When YPtSi in Pnma is calculated with r2SCAN, the lowest plasma frequency of any direction is 3.32 eV, the highest plasma frequency of any direction is 5.06 eV, the root-mean-square Fermi velocity is 5.36 10⁵ m/s, the resistivity times mean free path is 17.1 10⁻¹⁶ Ω m², the resistivity times mean free path, along the best axis is 10.7 10⁻¹⁶ Ω m² and the resistivity times mean free path, along the worst axis is 24.9 10⁻¹⁶ Ω m². We ran PBE on ZrTi₂O₆ in P4₂/mnm and found that its formation energy is -3.12 eV/atom. We ran r2SCAN on La₃Tm₃AuBi₂ in P6̄2m and found that its formation energy is -0.81 eV/atom. When Cs₂ReI₆ in Fm3̄m is calculated with PBE, the formation energy is -0.72 eV/atom. When trirutile-type nickel tantalate is calculated with derived from a Pourbaix diagram (r2SCAN+U, with tabulated energies of ions and oxides), the largest driving force per Ni atom to decompose in water at pH 0 from 1.23 to 1.8 V is 0.78 eV. When Fe₃PdB₂ in Fmm2 is calculated with r2SCAN, the density is 8.26 g/cm³, the energy above competing phases is 141 meV/atom, the cohesive energy is 5.19 eV/atom and the states at Fermi level is 0.38 per eV per atom. When rock-salt europium telluride in Fm3̄m is calculated with PBE, the largest atomic moment is 6.85 μB, the magnetisation is 1.17 T, the size of the spin polarisation at Fermi level is 92 % and the lead of parallel spins over the best other order is 17 meV per magnetic atom. Measurements on it find an ordered moment of 6.94 μB (NaCl type, for Eu, extrapolated to 0 K). When Ba₂Cr(BO₃)₂ in C2/m is calculated with r2SCAN+U+rVV10, the magnetic moment is 0.00 μB/atom. When K₂CoAs₂ in Cmcm is calculated with r2SCAN+rVV10 (remark: the magnetic order is undecided), the largest atomic moment is 1.55 μB, the magnetisation is 0.16 T, the size of the spin polarisation at Fermi level is 16 % and the lead of parallel spins over the best other order is 0.0 meV per magnetic atom. We ran HSE06 on Zn₂SeS in P4̄m2 and found that its calculated band gap is 2.76 eV. When Sr₃Co₂N₄ in I4/mmm is calculated with r2SCAN, the largest atomic moment is 0.98 μB, the magnetisation is 0.00 T and the lead of parallel spins over the best other order is -20 meV per magnetic atom. We ran r2SCAN on La₂Th₅O₁₃ in R3̄m and found that its density is 9.05 g/cm³, its energy above competing phases is 2 meV/atom and its cohesive energy is 7.79 eV/atom. We ran optB86b-vdW on α-tin telluride and found that its density is 6.36 g/cm³ and its energy above competing phases is -60 meV/atom. As measured, SnTe (Fm-3m) has a density of 6.478 g/cm³. We ran r2SCAN on LiCrTi₂O₆ in R3 and found that its bulk modulus is 175 GPa. When NiPdCl4 in P21/m is calculated with r2SCAN+U+rVV10, the magnetic moment is 0.00 μB/atom. When NaCaPt₂Cd in Pmmm is calculated with r2SCAN, the formation energy is -0.62 eV/atom.